Al$_5$Cu$_2$NiCoRu (space group Amm2) (under uniaxial strain of -1.2% in the [001] direction) was studied in DFT-PBEsol, where its volume equals 12 Å³/atom. MoTe2 (space group P21/m) was studied in r2SCAN+D3(BJ), where its volume equals 26 Å³/atom. As measured, MoTe2 (P63/mmc) has a volume of 24.96 Å³/atom (diffraction). Within MACE-MPA-0 (machine-learned potential), Sn2HgZnS4 (space group Cm) is found to have a volume of 25 Å³/atom. InMnZr$_2$ (space group P4/mmm) (at 7.5 GPa) was studied in DFT-PBEsol, where its volume equals 18 Å³/atom. Fe$_4$MnV$_5$ (space group P4/mmm) was studied in DFT-PBEsol, where its volume equals 11 Å³/atom. ZnHgMg$_3$Te$_5$ (space group R3m) was studied in DFT-HSE06, where its volume equals 33 Å³/atom. In$_9$BiNi$_5$ (space group P31m) was studied in DFT-r2SCAN, where its volume equals 20 Å³/atom. Within rVV10, C$_{12}$H$_{18}$Cd$_2$Cl$_4$N$_6$Se$_2$ (space group P$\bar{1}$) is found to have a volume of 12 Å³/atom. FeTaB$_2$ (space group Pnma) was studied in PET-OMat-S (machine-learned potential), where its volume equals 10 Å³/atom. tellurobismuthite (bismuth telluride) (under uniaxial strain of +0.8% in the [0001] direction) was studied in rVV10, where its volume equals 36 Å³/atom. In experiments on unstrained Bi2Te3 (R-3m), the volume is 33.95 Å³/atom (diffraction). Co$_4$NbSc (space group F$\bar{4}$3m) was studied in TM, where its volume equals 13 Å³/atom. ZrTiVN3 (space group P3m1) (-3% biaxial strain in the (11-20) plane) was studied in DFT (LDA), where its volume equals 9 Å³/atom. Within PET-OMat-S (machine-learned potential), PtRh$_3$ (space group I4/mmm) is found to have a volume of 14 Å³/atom. Within MACE-MPA-0 (machine-learned potential), PbAlAgO$_4$ (space group I$\bar{4}$) is found to have a volume of 17 Å³/atom. CsRbNa2Cd2O4 (space group C2) (-2.4% biaxial strain in the (001) plane) was studied in DFT-r2SCAN, where its volume equals 18 Å³/atom. Within DFT-PBEsol, NbNi2 (space group Fd-3m) (+1.6% biaxial strain in the (001) plane) is found to have a volume of 13 Å³/atom. Within DFT-PBEsol, ordered Hf$_{0.5}$Ti$_{0.5}$Au (space group C2/m) (under uniaxial strain of +3.6% in the [100] direction) is found to have a volume of 18 Å³/atom. FeHfCa$_2$O$_6$ (space group Fm$\bar{3}$m) was studied in DFT-PBEsol, where its volume equals 11 Å³/atom. La2Y3ScS9 (space group P3m1) was studied in DFT-PBEsol, where its volume equals 23 Å³/atom. Within DFT-PBEsol, TaNbW2Si4C8 (space group Cm) is found to have a volume of 12 Å³/atom. Mo2IrAg2Pt3 (space group Pmm2) (-3% uniaxial strain along [001]) was studied in DFT-r2SCAN, where its volume equals 15 Å³/atom. Ta$_2$HfSi$_2$C$_5$ (space group R3m) was studied in optPBE-vdW, where its volume equals 13 Å³/atom. CTe$_2$ (carbon ditelluride) (space group Pbcn) was studied in rVV10, where its volume equals 34 Å³/atom. Ca$_2$Cs$_2$H$_2$Cl$_3$F (space group Cmme) was studied in r2SCAN+SOC, where its volume equals 26 Å³/atom.